DFT results

## Sc2Ti2GaGe (P4mm), 1 + 1 superlattice
GGA-PBEsol results
volume: 18.2 Å³ per atom

## GaAlPd2 (P4/mmm, No. 123), 3/3 superlattice
HSE results
volume: 14.4 Å³ per atom

## IrNbSi (Pnma, No. 62)
GGA-PBEsol results
volume: 14.6 Å³ per atom
observed: volume = 14.76 Å³/atom (diffraction)

## UCo4Sn (F-43m)
r²SCAN results
volume: 13.6 Å³ per atom

## YLaN2 (P4/nmm, No. 129), 2/2 superlattice
r²SCAN results
volume: 16.8 Å³ per atom

## BiCuCa (F-43m, No. 216)
GGA-PBEsol results
volume: 23.7 Å³ per atom

## Y4GePTe2 (Cmmm, No. 65)
r²SCAN results
volume: 26.8 Å³ per atom

## InIr2Ca2 (Immm, No. 71)
GGA-PBEsol results
volume: 21.5 Å³ per atom

## inverse Heusler GaNiFe2
GGA-PBEsol results
volume: 11.4 Å³ per atom
observed: GaNiFe2 (Fm-3m): volume = 12.07 Å³/atom (diffraction)

## Pt2Co3Fe3 (Pmm2, No. 25), 1/1 superlattice
GGA-PBEsol results
volume: 12.0 Å³ per atom

## Al4IrCu (P4/mmm, No. 123), 1/1 superlattice
r²SCAN results
volume: 16.3 Å³ per atom

## Pb2SeS (P4/mmm), 1 + 1 superlattice
PET-MAD-S 1.6 (machine-learned potential) results
volume: 28.2 Å³ per atom

## LiNbO3-type ZnSnO3 (R3c)
HSE results
volume: 11.3 Å³ per atom

## VCrB2 (Amm2), 3 + 3 superlattice
r²SCAN results
volume: 8.6 Å³ per atom

## WNbC2 (Pmm2, No. 25), 3/3 superlattice
r²SCAN results
volume: 11.0 Å³ per atom

## Al2SbAs (P-3m1, No. 164), 2/2 superlattice
HSE results
volume: 20.5 Å³ per atom

## WMoCa2O8 (P2/c, No. 13), 2/2 superlattice
r²SCAN results
volume: 13.1 Å³ per atom

## GaAlZnV (I-4m2, No. 119), 1/1 superlattice
PET-OMAD-S (machine-learned potential) results
volume: 13.9 Å³ per atom

## Au2SrBaSi2 (P-6m2, No. 187), 2/2 superlattice
SevenNet-l3i5 (machine-learned potential) results
volume: 26.5 Å³ per atom

## SnPd2CaSi (I4mm, No. 107)
HSE results
volume: 20.0 Å³ per atom

## Ba2CPNIBr (Cm, No. 8), 1/1 superlattice
r²SCAN results
volume: 33.3 Å³ per atom

## MnCuNaSe2 (P3m1, No. 156)
HSE results
volume: 21.5 Å³ per atom

## MoCoTa (Imma, No. 74), 1/1 superlattice
EAM (force field) results
volume: 15.4 Å³ per atom

## TiK2Cl5 (P4/mmm, No. 123)
GGA-PBEsol results
volume: 28.1 Å³ per atom